First-principles data

LDA run on ordered Si2.5Ge0.5C2 (R3m, No. 160) finished: formation enthalpy = -0.01 eV atom⁻¹
PW91 run on TaW2Mo2C5 (P3m1), at 6 GPa finished: density of states within about 0.2 eV of the Fermi energy = 0.281 states/eV per atom
PBEsol run on ordered InAs0.75Sb0.25 (Pmm2, No. 25) finished: average volume per atom = 29.8 Å3/atom
r2SCAN run on Li4TiCO6 (C2), -1% biaxial strain in the (001) plane finished: lattice parameter along the a axis = 9.488 Å, lattice constant b = 5.331 Å, c lattice constant = 5.650 Å, density ρ = 2.575 g/cm^3, average nearest-neighbor distance = 1.655 Å, d_min(O–first shell) = 1.270 Å
SevenNet-0 (machine-learned potential) run on SnZn2SiO6 (P2_1/c, No. 14) finished: softest optical mode frequency at q = 0 (negative if unstable) = 28.21 cm^-1
HSE06@PBE run on CdSeO3 (cadmium selenite) (Pnma, No. 62) finished: theoretical direct gap E_g,dir = 4.735 eV
PET-OMAD-S (machine-learned potential) run on AlGa4InN6 (P3m1, No. 156) finished: softest optical mode frequency at q = 0 (negative if unstable) = 61.26 cm^-1
PBE run on Ta3Se4S2, nanosheet finished: density of states within about 0.2 eV of the Fermi energy = 0.511 states/eV per atom
revPBE run on zinc-blende Si0.5Ge0.5 (remark: doubtful: it includes the strain energy of another functional's geometry) finished: ΔE relative to Cm = 9.50 meV per atom
LDA run on TaCl5 (P21/c) finished: theoretical direct gap E_g,dir = 2.624 eV
PBE run on ordered Sn0.5Ge0.5 (P6_3mc, No. 186), +1.2% equibiaxial strain in (11-20) finished: lattice parameter along the a axis = 4.421 Å, c lattice constant = 7.278 Å, density ρ = 5.208 g/cm^3, average nearest-neighbor distance = 2.697 Å, d_min(Ge–first shell) = 2.697 Å, first-shell Ge bond distance (max.) = 2.723 Å
WC run on wurtzite mercury(II) telluride (P6_3mc, No. 186), pressure: 0.5 GPa finished: enthalpy relative to the P3221 phase = 21.87 meV per atom
CHGNet 0.3.0 (machine-learned potential) run on ordered W0.75Mo0.25O3 (Cm, No. 8) finished: softest optical mode frequency at q = 0 (negative if unstable) = 47.40 cm^-1
GLLB-SC run on ScGe2SbSe5 (P3m1, No. 156) finished: hole effective mass (harmonic mean over directions) = 0.553 m0
PBE run on MnNi2GaSn (Pnma) finished: maximum site-projected spin moment = 3.180 μ_B
vdW-DF-cx run on Ge4N4OS (Cm) (remark: doubtful: it includes the strain energy of another functional's geometry) finished: formation enthalpy = -0.37 eV atom⁻¹
PBE run on CuHfTeSe (R3m, No. 160), pressure: 8 GPa finished: average volume per atom = 19.8 Å3/atom
MACE-MPA-0 (machine-learned potential) run on Sn3Ag12Sb (Pmm2, No. 25), -4.5% uniaxial deformation along [100] finished: elastic strain energy = 6.778 meV per atom, uniaxial stress (tension positive) = -2.513 GPa
PBEsol run on Nb3MoO8 (Cmmm), -3% biaxial strain in the (100) plane, other dimensions held finished: total magnetic moment per atom = 0.06 μB per atom
r²SCAN+D3(BJ) run on ReNb3S4Se4 (P3m1, No. 156), -2% equibiaxial strain in (0001) finished: lattice parameter along the a axis = 3.307 Å, c lattice constant = 24.83 Å, density ρ = 6.421 g/cm^3, average nearest-neighbor distance = 2.474 Å, d_min(Se–first shell) = 2.511 Å, first-shell Se bond distance (max.) = 2.582 Å
Stillinger-Weber (force field) run on Cd2HgS2Se (Imm2) finished: bulk modulus B_0 = 59 GPa
PBEsol run on Ti3NbAl2C2 (P-6m2) (remark: doubtful: it includes the strain energy of another functional's geometry) finished: total energy with respect to the P3m1-ordered phase = -0.245 meV per atom
PBE run on PbSn2Si5 (Pm, No. 6), +1.2% equibiaxial strain in (001) finished: density of states within about 0.2 eV of the Fermi energy = 0.036 states/eV per atom, elastic strain energy = 2.984 meV per atom, direction-averaged in-plane stress σ_ip (positive for tension) = 1.490 GPa
r2SCAN run on Cu2Zn (I4/mmm, No. 139) finished: formation enthalpy = -0.06 eV atom⁻¹
PBE run on FeAgSnSb (Pmn21) finished: average volume per atom = 20.3 Å3/atom
LDA (VWN) run on NbTiO4 (Cmmm, No. 65) finished: density of states within about 0.2 eV of the Fermi energy = 0.572 states/eV per atom
PBE run on ordered Hf0.2Zr0.8N (R-3m, No. 166), +1% equibiaxial strain in (0001) finished: lattice parameter along the a axis = 3.274 Å, c lattice constant = 39.37 Å, density ρ = 8.361 g/cm^3, average nearest-neighbor distance = 2.289 Å, d_min(Zr–first shell) = 2.297 Å, first-shell Zr bond distance (max.) = 2.337 Å
SCAN run on HfO2 (P42/nmc), -1.5% biaxial strain in the (001) plane finished: theoretical direct gap E_g,dir = 5.388 eV; vs measured: unstrained HfO2 (phase not stated): smallest direct gap 5.9 eV
PET-MAD-S 1.6+D3(BJ) (machine-learned potential) run on LiBrF (I4/mmm, No. 139) finished: formation enthalpy = -1.93 eV atom⁻¹
PET-OMAD-S (machine-learned potential) run on ordered Sc0.5Ga0.5N (R-3m, No. 166) finished: total energy with respect to the P-3m1-ordered phase = 2.419 meV per atom
r2SCAN run on LaGa2 (P6/mmm) finished: density ρ = 6.455 g/cm^3, average nearest-neighbor distance = 2.766 Å, lattice parameter along the a axis = 4.291 Å, c lattice constant = 4.491 Å, mean bond length between the La site and its 12 nearest neighbours = 3.344 Å; vs measured: a = 4.309, c = 4.425 Å (293 K, diffraction)
PBEsol run on SnSi2O6 (C2, No. 5), +1.5% uniaxial deformation along [100] finished: elastic strain energy = 0.375 meV per atom, uniaxial stress (tension positive) = 0.601 GPa